Simulation summary

WC run on K3NaO2 in Pn-3m, at 4 GPa finished: computed band-gap energy = 1.79 eV
DFT (r2SCAN) run on ZrSn₃C₄ in P4̄3m finished: min. optical phonon freq. at Γ (imag. as negative) = 131.4 cm⁻¹, one-third of the trace of the high-frequency dielectric tensor = 10.14
DFT (PBE) run on marcasite-type RuAs2 in Pnnm, at 4 GPa finished: computed minimum vertical band gap = 0.791 eV
PBE0@PBE run on α-cristobalite silicon(IV) oxide finished: computed band-gap energy = 8.10 eV [lab value: SiO2 (phase not stated): band gap = 9.0 eV (300 K)]
CHGNet 0.3.0 (machine-learned potential) run on orthorhombic NiGe in Pnma, +0.8% uniaxial strain along [100] finished: mean atomic volume = 13.7 Å^3/atom [lab value: unstrained NiGe (Pnma): volume = 13.40 Å³/atom (diffraction)]
PBE+D3(BJ) run on AlGa3N4 in Pmm2 finished: mean atomic volume = 13.1 Å^3/atom
rVV10 run on manganese dibromide in C2/m, (001) in-plane biaxial strain of -0.8% finished: total magnetic moment per atom = 0.00 Bohr magnetons per atom
DFT-LDA run on In2GaAlP4 in R3m finished: electron effective mass = 0.10 m0
optB88-vdW run on InBNP in P3m1 (remark: without LO-TO splitting) finished: highest phonon wavenumber at q = 0 (without LO–TO splitting) = 765 cm⁻¹
DFT (PBE) run on YInN₂ in R3̄m finished: mean atomic volume = 14.0 Å^3/atom
DFT (PBE) run on Hf2Nb in P-3m1 finished: heat of formation = 0.15 eV/atom
hybrid DFT (HSE06) run on ordered CsCuBr₁.₅Cl₁.₅ in Fmm2 finished: computed band-gap energy = 0.26 eV
DFT (PBEsol) run on RuFeS₄ in P2/m finished: reciprocal of the direction-averaged inverse hole effective mass = 0.846 m0, modulus of rigidity (Hill average) = 122.9 GPa, Young's modulus (Voigt–Reuss–Hill average) = 298.9 GPa, ν_H = 0.216, longitudinal wave velocity of the polycrystalline aggregate = 7.772 km/s
DFT (PBEsol) run on K₃ZnH₅ in I4/mcm finished: mean atomic volume = 16.5 Å^3/atom [lab value: volume = 17.83 Å³/atom (diffraction)]
rSCAN run on beta-lithium orthophosphate, +0.8% strain applied along the [001] axis finished: reciprocal of the direction-averaged inverse hole effective mass = 3.275 m0
revPBE run on ordered Sn₀.₅Ge₀.₅O₂ in Cmmm finished: computed band-gap energy = 1.06 eV